DFT results

| crystal | space group | system | theory | remark | result | expt. |
|---|---|---|---|---|---|---|
| CuGa$_2$AsTe$_2$ | - | thin (100)-oriented layer, about 10 Å thick (on the ordered crystal's own axes) | DFT-PBEsol | - | lattice constant a 4.151 Å; lattice constant b 17.68 Å; mean distance to the nearest neighbour 2.487 Å; height between the outermost atoms 8.883 Å | - |
| HgZn5S3Se3 | Pm | P substituting for S (next to 2 Hg and 2 Zn), 1 in 6 | DFT (r2SCAN) | - | lattice constant a 6.893 Å; lattice constant b 3.936 Å; lattice constant c 9.760 Å; mean distance from the doped site to its 4 nearest neighbours 2.373 Å; change in volume per atom -0.114 % | - |
| Ta$_4$WSe$_{10}$ | Cm | - | r2SCAN+D3(BJ) | - | lattice constant a 18.89 Å; lattice constant b 3.417 Å; lattice constant c 10.19 Å; density 8.649 g/cm³; mean distance to the nearest neighbour 2.567 Å; β of the conventional cell 97.78 ° | - |
| Si$_4$GeSn$_3$ | P3m1 | - | DFT (r2SCAN) | - | lattice constant a 4.150 Å; lattice constant c 13.76 Å | - |
| HfSe$_3$ | P2$_1$/m | - | r2SCAN+D3(BJ) | - | lattice constant a 5.398 Å; lattice constant b 3.725 Å; lattice constant c 9.457 Å | a = 5.379 Å (295 K, powder X-ray diffraction, on the paper's own axes) |
| ScCoBN | P4/nmm | substitutional Bi impurity at the Sc site, 1 in 8 | DFT (r2SCAN) | - | lattice constant a 3.348 Å; lattice constant c 7.314 Å; mean distance from the doped site to its 5 nearest neighbours 2.529 Å; change in volume per atom 3.327 % | - |
| Hf$_2$ZrNbN$_4$ | Pmm2 | - | DFT (r2SCAN) | - | lattice constant a 3.187 Å; lattice constant b 4.514 Å; lattice constant c 6.406 Å | - |
| Ga$_6$AlSb$_7$ | P1 | substitutional Zn impurity at the Ga site (site 5 of 6), 1 in 12 | DFT-PBEsol | - | lattice constant a 4.314 Å; lattice constant b 9.677 Å; lattice constant c 10.57 Å; mean distance from the doped site to its 4 nearest neighbours 2.600 Å; change in volume per atom -0.504 % | - |
| Hf$_3$Zr$_5$N$_8$ | R$\bar{3}$m | substitutional C impurity at the N site (next to 3 Hf and 3 Zr), 1 in 16 | DFT (r2SCAN) | - | lattice constant a 6.456 Å; lattice constant c 15.89 Å; mean distance from the doped site to its 6 nearest neighbours 2.266 Å; change in volume per atom 0.497 % | - |
| cubic SnO$_2$ | Pa$\bar{3}$ | substitutional Na impurity at the Sn site, 1 in 8 | DFT (r2SCAN) | - | lattice constant a 5.151 Å; mean distance from the doped site to its 6 nearest neighbours 2.267 Å; change in volume per atom 2.482 % | - |
| Mg$_2$Si | Fm$\bar{3}$m | - | DFT-PBEsol | - | lattice constant a 6.322 Å | a = 6.338 Å (cubic) |
| TaW$_3$S$_7$Te | P1 | substitutional I impurity at the S site (site 3 of 7), 1 in 14 | r2SCAN+D3(BJ) | - | lattice constant a 3.270 Å; lattice constant b 5.646 Å; lattice constant c 13.26 Å; mean distance from the doped site to its 3 nearest neighbours 2.762 Å; change in volume per atom 3.201 % | - |
| HgSbP | P3m1 | Bi substituting for Sb, 1 in 9 | DFT-PBEsol | - | lattice constant a 3.844 Å; lattice constant c 5.448 Å; mean distance from the doped site to its 3 nearest neighbours 2.763 Å; change in volume per atom 0.769 % | - |
| La2ScIr4Ga3 | C222 | Y substituting for La, 1 in 6 | DFT (r2SCAN) | - | lattice constant a 5.977 Å; lattice constant b 5.984 Å; lattice constant c 10.83 Å; mean distance from the doped site to its 17 nearest neighbours 3.345 Å; change in volume per atom -0.838 % | - |
| Mg$_2$Cd$_3$HgS$_6$ | Cm | substitutional Bi impurity at the S site (next to 3 Cd and 1 Mg), 1 in 18 | DFT (r2SCAN) | - | lattice constant a 15.37 Å; lattice constant b 4.153 Å; lattice constant c 9.816 Å; mean distance from the doped site to its 4 nearest neighbours 2.822 Å; change in volume per atom 2.083 % | - |
| La3MnAlS7 | P63 | Ga substituting for Mn, 1 in 4 | DFT-PBEsol | not the ground state | lattice constant a 10.14 Å; lattice constant c 5.912 Å; mean distance from the doped site to its 6 nearest neighbours 2.494 Å; change in volume per atom -0.374 % | - |
| RbBa$_2$BiO$_5$ | Immm | - | hybrid DFT (HSE06) | - | lattice constant a 4.294 Å; lattice constant b 6.558 Å; lattice constant c 12.09 Å; density 6.331 g/cm³; mean distance to the nearest neighbour 2.337 Å; mean distance from Rb to its 10 nearest neighbours 3.249 Å | - |
| HfNi$_2$ZnAl$_4$ | I4/mmm | substitutional W impurity at the Hf site, 1 in 4 | DFT (r2SCAN) | - | lattice constant a 3.948 Å; lattice constant c 14.25 Å; mean distance from the doped site to its 12 nearest neighbours 2.804 Å; change in volume per atom -2.208 % | - |
| TiNb$_2$WC$_2$ | Pm | - | DFT (r2SCAN) | - | lattice constant a 4.868 Å; lattice constant b 3.070 Å; lattice constant c 10.69 Å | - |
| Ti2Si3C5 | Imm2 | N substituting for C (next to 4 Si), 1 in 25 | DFT (r2SCAN) | - | lattice constant a 3.143 Å; lattice constant b 16.39 Å; lattice constant c 4.399 Å; mean distance from the doped site to its 4 nearest neighbours 1.926 Å; change in volume per atom -0.538 % | - |
| BaSiSe$_3$ | C2/m | substitutional In impurity at the Si site, 1 in 8 | DFT (r2SCAN) | - | lattice constant a 11.60 Å; lattice constant b 9.606 Å; lattice constant c 5.297 Å; mean distance from the doped site to its 4 nearest neighbours 2.557 Å; change in volume per atom 1.097 % | - |
| In3Ga4P3As4 | R3m | - | DFT (r2SCAN) | - | lattice constant a 4.074 Å; lattice constant c 70.25 Å | - |
| MgCd$_2$ZnO$_4$ | Cm | substitutional Al impurity at the Mg site (site 1 of 2), 1 in 4 | DFT (r2SCAN) | - | lattice constant a 12.52 Å; lattice constant b 3.369 Å; lattice constant c 11.83 Å; mean distance from the doped site to its 4 nearest neighbours 1.799 Å; change in volume per atom -0.749 % | - |
| Be$_2$Hg$_2$STe$_3$ | Pmm2 | - | DFT (r2SCAN) | - | lattice constant a 4.107 Å; lattice constant b 4.175 Å; lattice constant c 12.23 Å | - |
| HfWSi | Pnma | - | DFT (r2SCAN) | - | lattice constant a 6.898 Å; lattice constant b 3.505 Å; lattice constant c 8.150 Å | - |
| HfZr$_3$Pd$_2$ | P4mm | - | DFT (r2SCAN) | - | lattice constant a 3.316 Å; lattice constant c 10.83 Å; density 9.273 g/cm³; mean distance to the nearest neighbour 2.886 Å; mean distance from Hf to its 14 nearest neighbours 3.152 Å | - |
| HfPd$_9$Sn$_2$ | P4/mmm | substitutional As impurity at the Sn site, 1 in 4 | DFT (r2SCAN) | - | lattice constant a 3.984 Å; lattice constant c 11.96 Å; mean distance from the doped site to its 12 nearest neighbours 2.820 Å; change in volume per atom -0.783 % | - |
| Hf$_2$TiSSe$_5$ | P3m1 | substitutional As impurity at the S site, 1 in 4 | r2SCAN+D3(BJ) | - | lattice constant a 3.667 Å; lattice constant c 18.14 Å; mean distance from the doped site to its 3 nearest neighbours 2.643 Å; change in volume per atom -0.833 % | - |
| Hf$_3$Zr$_2$Se$_6$Te$_4$ | P3m1 | substitutional Sn impurity at the Zr site (site 1 of 2), 1 in 6 | r2SCAN+D3(BJ) | - | lattice constant a 3.853 Å; lattice constant c 32.29 Å; mean distance from the doped site to its 6 nearest neighbours 2.848 Å; change in volume per atom 0.892 % | - |
| Sn$_7$Ge$_4$Si$_3$ | Cm | - | DFT (r2SCAN) | - | lattice constant a 7.439 Å; lattice constant b 4.295 Å; lattice constant c 24.85 Å | - |
| In$_6$PAsSb$_4$ | P1 | - | DFT (r2SCAN) | - | lattice constant a 4.489 Å; lattice constant b 7.407 Å; lattice constant c 11.89 Å | - |
| AsNbO$_4$ | P$\bar{1}$ | substitutional Ni impurity at the As site, 1 in 6 | r2SCAN+rVV10 | doubtful: this method may have relaxed the cell to another structure than the given one | lattice constant a 5.067 Å; lattice constant b 5.190 Å; lattice constant c 6.022 Å; mean distance from the doped site to its 3 nearest neighbours 1.959 Å; change in volume per atom -10.20 % | - |